Calculated properties

Crystal	Symmetry	System	Method	Remark	Result	lab value
SrSi2-type BaSi2	-	-1.2% (001) biaxial strain	PBEsol+D3(BJ)-ATM+SOC	-	cell volume per atom 23.5 A^3/atom	unstrained BaSi2 (P-3m1): volume = 25.20 Å³/atom (diffraction)
B7P2As3Sb2	R3m	-	GW (G0W0 from r²SCAN)	-	calculated energy band gap 0.97 eV	-
Zr2Ta2Rh	I4/mmm	-	PET-OMAD-S (machine-learned potential)	without LO-TO splitting	highest Γ-point phonon frequency 214 1/cm	-
ordered KNa0.5Li0.5Te0.75Se0.25	Fmm2	-	r²SCAN	-	low-frequency dielectric constant 9.5	-
Cu2HgSnTe4	I-42m	+1.5% shear deformation between [110] and [001]	r²SCAN	-	strain energy 0.596 meV per atom; shear stress 0.418 GPa	-
ordered Ga0.75Al0.25P0.5As0.5	Pmm2	P = 0.5 GPa	GGA-PBEsol	-	calculated energy band gap 1.11 eV	-
L12 TiNi3	-	-	r²SCAN	-	cell volume per atom 11.4 A^3/atom	TiNi3 (P63/mmc): volume = 11.67 Å³/atom (diffraction)
ZnSiN2	R3m	at 6 GPa	GW (G0W0 from r²SCAN)	-	calculated energy band gap 2.40 eV	-
Ru2Co3Ag	P4/mmm	-	MS2	doubtful	average DOS within approximately ±0.2 eV of the Fermi level 0.981 states/eV per atom	-
SrPdNi4	P-6m2	-	GGA-PBEsol	without LO-TO splitting	highest Γ-point phonon frequency 274 1/cm	-
rhombohedral perovskite KNbO3	-	+1% uniaxial strain parallel to [1-100]	HSE06	doubtful: the cells may differ in a second way, such as a distortion that only some of them made, so their differences needn't come from the stated change	calculated energy band gap 3.51 eV	-
Co5Pd	P-3m1	P = 10 GPa	r²SCAN	-	lowest ω_opt(Γ) (< 0 if imaginary) 72.90 1/cm	-
β-Sn	I4_1/amd	+1.5% uniaxial strain parallel to [110]	HISS+SOC	-	average DOS within approximately ±0.2 eV of the Fermi level 0.408 states/eV per atom; average vF 14.37 10⁵ m/s	-
Sn3S2Se4	P3m1	-1% uniaxial strain along [0001]	DD-RSH-CAM	-	calculated energy band gap 1.48 eV	-
La2PtRhP2	P-6m2	-	optB86b-vdW	-	ΔHf -1.35 eV atom⁻¹	-
Sc4Au4CuAg3	I4mm	-	GGA-PBEsol	-	calculated energy band gap 0.00 eV	-
ordered AlAs0.5Sb0.5	R3m	-	r²SCAN	-	D_calc 3.983 g/cm^3; average nearest-neighbor distance 2.519 Å; length of lattice vector a 4.192 Å; lattice parameter c 20.60 Å; average distance from the Al site to its 4 nearest neighbors 2.572 Å	-
ordered Hf0.5Zr0.5Se1.5Te0.5	P3m1	-1% (0001) biaxial strain	HSE06	-	average DOS within approximately ±0.2 eV of the Fermi level 0.101 states/eV per atom	-
LuVS4	C2/c	lattice parameters set to LuNbS4 values	r²SCAN	without LO-TO splitting	highest Γ-point phonon frequency 418 1/cm	-
Ba2CuAu	P6_3/mmc	+0.75% uniaxial strain parallel to [1-100]	r²SCAN	-	cell volume per atom 38.4 A^3/atom	-
InAlBAs3	P3m1	-	HSE06	-	Voigt–Reuss–Hill shear modulus 42.69 GPa; Hill-averaged Young's modulus 107.9 GPa; elastic constant C11 123.7 GPa; elastic constant C12 43.51 GPa; elastic constant C13 42.57 GPa; elastic constant C33 192.8 GPa	-
Au2As	Fm-3m	-	HSE12	-	average DOS within approximately ±0.2 eV of the Fermi level 0.269 states/eV per atom; average vF 10.78 10⁵ m/s	-
AlSe	R3m	-	PET-MAD-S 1.6+D3(BJ) (machine-learned potential)	-	cell volume per atom 24.9 A^3/atom	-
La4CuIn3	Pmm2	-1% uniaxial strain parallel to [010]	r²SCAN+D3(BJ)	-	cell volume per atom 30.4 A^3/atom	-